DFT results

4H-barium manganese trioxide (P6₃/mmc) was studied in PET-OMat-S (machine-learned potential) (remark: not the ground state), where its volume equals 13.4 Å³ per atom. As measured, BaMnO3 (R-3m) has a volume of 12.93 Å³/atom (diffraction).

quartz (silicon(IV) oxide) (P3₂21) (-1.5% equibiaxial strain in (0001)) was studied in Tersoff (force field), where its volume equals 13.5 Å³ per atom. As measured, unstrained SiO2 (P3121) has a volume of 12.62 Å³/atom (diffraction).

Within PBE+D4, rocksalt silver monofluoride (Fm3̄m) is found to have a volume of 15.3 Å³ per atom. As measured, AgF (Fm-3m) has a volume of 14.89 Å³/atom (diffraction).

intermetallic FePtNi₆ (P4/mmm) (-1% equibiaxial strain in (110)) was studied in SevenNet-l3i5 (machine-learned potential), where its volume equals 11.3 Å³ per atom.

Within GGA-PBEsol, ZnS (zinc(II) sulfide) (P4₂/mnm) is found to have a volume of 20.3 Å³ per atom. Measurements on ZnS (10-layer polytype, P63mc) find a volume of 19.76 Å³/atom (diffraction).

intermetallic Ni₅Zn₄Ga (P4/m) ([001] axis strained uniaxially by -1.2%) was studied in PET-OMat-S (machine-learned potential), where its volume equals 12.1 Å³ per atom.

ThSi (thorium monosilicide) (Pm3̄m) was studied in GGA-PBEsol, where its volume equals 23.1 Å³ per atom. As measured, ThSi (Pnma) has a volume of 24.08 Å³/atom (diffraction).

Within GGA-PBE, Al₂Mg₂InScO₈ (Pm) (pressurized to 3 GPa) is found to have a volume of 11.1 Å³ per atom.

Within GGA-PBE, In2AlSb3 (Imm2) is found to have a volume of 34.6 Å³ per atom.

Cd₄SSeTe₂ (Pm) (+1.2% equibiaxial strain in (001)) was studied in GGA-PBEsol, where its volume equals 30.5 Å³ per atom.

L12 lanthanum tristannide (Pm3̄m) was studied in GGA-PBEsol, where its volume equals 26.5 Å³ per atom. In experiments on it, the volume is 27.34 Å³/atom (diffraction).

Cu2Co3Ni3 (R-3m) (at 5 GPa) was studied in GGA-PBE, where its volume equals 11.0 Å³ per atom.